Formula; Space group; System; Method; Remark; Result; experiment
monoclinic SrScCuTe3; P21/m; (010) surface plane, 10.5 Å film; HSE06; -; ionization potential 5.1 eV; -
CrCo5; Cm; (010) surface, 4.9 Å film; PBEsol; -; "mean distance to the nearest neighbour 2.306 Å; distance between the film's outermost nuclei 3.573 Å; shortest distance between two atoms 2.131 Å"; -
tetragonal Sc3CoCu2; P4/mmm; (110) surface plane, 8.9 Å film; HSE06; -; "density of states within about 0.2 eV of the Fermi level 0.547 states/eV per atom; spin polarisation near the Fermi level 2.26 %; largest spin moment on one atom 1.714 μB"; -
trigonal PtAu2; P-3m1; (11-20) surface plane, 7.1 Å film; EAM (force field); -; surface energy 0.7 J/m²; -
monoclinic In8Te3Se4S; Pm; Bi_Te center (site 1 of 3), 1 in 6; r2SCAN+D3(BJ); -; calculated gap between filled and empty levels 0.000 eV; -
monoclinic sodium metathioantimonite; C2/c; -; r2SCAN+rVV10+SOC; -; calculated band gap 1.2 eV; optical gap 1.73 eV (at room temperature, by diffuse reflectance, on a powder)
trigonal tantalum disilicide; P3212; -; vdW-DF2; -; density of states within about 0.4 eV of the Fermi level 0.296 states/eV per atom; -
fluorite-type platinum dialuminide; Fm-3m; Fe_Pt center, 1 in 16; PET-OMat-S (machine-learned potential); -; substitution energy 2.5 eV; -
trigonal KLiMnCl6; P312; (11-20) surface plane, 12.5 Å film; HSE06; doubtful: the cell's symmetry or starting geometry may have kept it from a lower structure; ionization potential 7.5 eV; -
tetragonal Zr8Cu2GaPd; P422; -; r2SCAN; -; "density 7.272 g/cm³; mean distance to the nearest neighbour 2.757 Å; lattice constant a 6.779 Å; lattice constant c 5.133 Å; mean distance from Ga to its 2 nearest neighbours 2.566 Å; mean distance from Pd to its 2 nearest neighbours 2.566 Å"; -
Pd4Ag5; I4/mmm; (001) surface, 7.9 Å film; SOGGA; doubtful; density of states within about 0.2 eV of the Fermi level 0.649 states/eV per atom; -
Ta2Nb5; R-3m; -; r2SCAN+SOC; -; density of states within about 0.2 eV of the Fermi level 1.351 states/eV per atom; -
Cd4SeS3; P-43m; -; PET-MAD-S 1.6+D3(BJ) (machine-learned potential); -; volume 26 Å³ per atom; -
hexagonal Zr3SnTe8; P63mc; Vac_Zr (q = 0) center, 24-atom cell, from the pure elements; LDA; doubtful: it includes the strain energy of another functional's geometry; formation energy 3.4 eV; -
monoclinic La6P5S; C2/m; -; HSE06; -; calculated band gap 0.0 eV; -
tetragonal Ti2IrPtCu2Al2; P-4m2; Vac_Cu (q = 0) center (site 1 of 2), 32-atom cell, from the pure elements; r2SCAN; -; formation energy 0.2 eV; -